Simulation summary

With HSE06, we obtain for trigonal WMo2Se6 [P3m1] a theoretical VBM–CBM gap of 1.4 eV.
With PBE, from the Fermi surface, we obtain for tetragonal ThPd2 [I4/mmm] a mean plasma energy ħω_p of 4.42 eV.
Calculations on orthorhombic Tl4ZnCl6 [Pmn21] with r2SCAN+rVV10 yield a cell volume per atom of 28 Å³/atom.
Calculations on tetragonal AgBiTi2O6 [I4mm] with r2SCAN yield an E_form of -2.3 eV/atom.
Calculations on monoclinic Ca3Zr2TiO9 [P21/c] with r2SCAN yield a cell volume per atom of 12 Å³/atom.
With r2SCAN, we obtain for monoclinic NaGe6As6 [C2/m] a signed spin polarisation of the current (majority +, minority −) of 0.0 %, a minimum plasma frequency over all directions of 1.71 eV, a largest principal value of the plasma frequency tensor of 3.30 eV, a bulk resistivity times mean free path, ρ_0λ of 37.0 10⁻¹⁶ Ω m², a ρ × λ (best axis) of 22.9 10⁻¹⁶ Ω m² and a resistivity scaling figure of merit ρ_0 × λ (worst axis) of 67.1 10⁻¹⁶ Ω m².
With strained cells' levels (r2SCAN, without spin-orbit coupling), we obtain for trigonal Li2Rh2Se3S [P3m1] (temperature: 300, bands: hse06, carriers: holes, doping: 19) a DP constant for holes of 0.7 eV.
With phonons alone in PBEsol, at 300 K, we obtain for tetragonal SrNiBN [P4/nmm] an electron mean free path λ (300 K) of 7.4 nm.
With PBE0, we obtain for TaO(PO4) [P4/nmm] a theoretical VBM–CBM gap of 6.4 eV.
Calculations on monoclinic Zr2RuSi2 [C2/m] with r2SCAN yield an E_form of -1.0 eV/atom.
Calculations on Y2PaBH4 [R3m] with r2SCAN yield an E_form of -0.6 eV/atom.
Calculations on tetragonal K3Ta(O2)4 [I-42m] (compare: mixture) with LDA against the same mixture yield a LDA decomposition energy (compound minus competing-phase mixture) of 120 meV per atom.
With r2SCAN, we obtain for orthorhombic Na2BeZnP2 [Ibam] an electronic part of the relative permittivity (ε_el) of 7.23, a lowest optical phonon frequency ω_opt(Γ) of 118 cm-1 and a highest zone-centre vibrational frequency including the LO shift of 494 cm-1.
With r2SCAN, we obtain for tetragonal Be2ZrF8 [I-4] a density ρ of 3.81 g/cm^3, a signed distance to the hull of all other phases (positive above) of 77 meV per atom and an E_coh per atom of 5.52 eV/atom.
With r2SCAN, we obtain for KInCl3F [P-6c2] a total magnetic moment per atom of 0.0 Bohr magnetons per atom.
With PBE0, we obtain for trigonal RbTaO2(OH)2 [P31m] a total magnetic moment per atom of 0.0 Bohr magnetons per atom.
With phonons alone in r2SCAN, at 300 K, we obtain for orthorhombic CaTh2As3 [Immm] an electron mean free path λ at room temperature (r2SCAN) of 9.7 nm.
Calculations on wurtzite MgTe with at 0 K, r2SCAN+rVV10 yield a largest clamped electro-optic coefficient of 0.65 pm/V, a largest product of refractive index cubed and clamped Pockels coefficient of 7.3 pm/V and a maximum clamped electro-optic figure of merit n³r/ε (ε along the field) of 0.97 pm/V.
Calculations on monoclinic BeHfF6 [C2/c] with r2SCAN yield an E_form of -3.9 eV/atom.
With HSE06, of the electrons alone, at long wavelengths, we obtain for rhombohedral NaBiTi2O6 [R3] an optical anisotropy Δn of 0.206 and an optical index n of 2.310. Experiment gives Na0.5Bi0.5TiO3 (alloy, R3c) a refractive index of 2.346 (film, at 2066 nm, ellipsometry).
Calculations on tetragonal Ag2Sr3O4Cl2 [I4/mmm] with optB86b-vdW yield a density ρ of 5.32 g/cm^3, a signed distance to the hull of all other phases (positive above) of -4 meV per atom and a density of states at the Fermi energy of 0.13 per eV per atom.
With PBEsol, we obtain for CaSn3 [Pm-3m] a direction-averaged CLTE (PBEsol, full QHA, T = 300 K) of 25.4 10⁻⁶/K, a proportion of the expansion from γ > 0 modes offset by γ < 0 modes at room temperature in PBEsol of 0.0 % and an adiabatic temperature rise per unit pressure at room temperature (PBEsol) of 12.2 K/GPa.
Calculations on tetragonal Na2CaHg [P4mm] with r2SCAN+rVV10 yield a hyperbolic window width ΔE of 0.00 eV, a CIE 1976 a,b chroma of 7, a CIELAB L* of 91, a color coordinate a* of -1, a colour coordinate b* of 7 and a plasma energy (minimum over polarisation directions) of 4.37 eV.
With r2SCAN, we obtain for MgTlBiH [P4/nmm] a theoretical VBM–CBM gap of 0.0 eV.
With PBEsol, we obtain for cubic antiperovskite Ni3InC a total magnetic moment per atom of 0.0 Bohr magnetons per atom.
With a constant relaxation time in r2SCAN with spin-orbit coupling, we obtain for monoclinic Cu2MgHfSe4 [Pm] (temperature: 600, doping: 20) a Seebeck coefficient at 600 K and an electron concentration of 10²⁰ cm⁻³ in the constant relaxation time approximation of -264 μV/K and a thermopower at 600 K for hole doping of 10²⁰ cm⁻³ within the constant scattering time approximation of 227 μV/K.
Calculations on FeB-type LaSi with r2SCAN+rVV10 yield an E_form of -0.8 eV/atom. Measurements on LaSi (Pnma) find a formation enthalpy of -130 kJ/mol, or -0.65 eV/atom (298 K).
Calculations on orthorhombic Li2SrSi [Pmmn] with r2SCAN yield a density ρ of 2.37 g/cm^3, a signed distance to the hull of all other phases (positive above) of -35 meV per atom, an E_coh per atom of 2.76 eV/atom and a density of states at the Fermi energy of 0.09 per eV per atom.
With r2SCAN, we obtain for hexagonal Sr3Mg3CuHg2 [P-62m] an E_form of -0.3 eV/atom.
With r2SCAN, we obtain for trigonal Ni2Ga3 [P-3m1] a density ρ of 7.98 g/cm^3, a signed distance to the hull of all other phases (positive above) of -41 meV per atom, an E_coh per atom of 3.99 eV/atom and a density of states at the Fermi energy of 0.26 per eV per atom.
With a learned potential, which relaxed it where DFT didn't, we obtain for hexagonal LiTi3Rh2In3 [P-62m] a MLIP-optimized volume of 16.49 Å³/atom, a ΔE_f (MLIP-only relaxation) of -0.423 eV/atom and a ML-potential energy above competing phases at the potential's own optimised structure of 87 meV per atom.
Calculations on CaAl2Se4 [P4/nbm] with r2SCAN yield a density ρ of 3.84 g/cm^3 and an E_coh per atom of 4.17 eV/atom.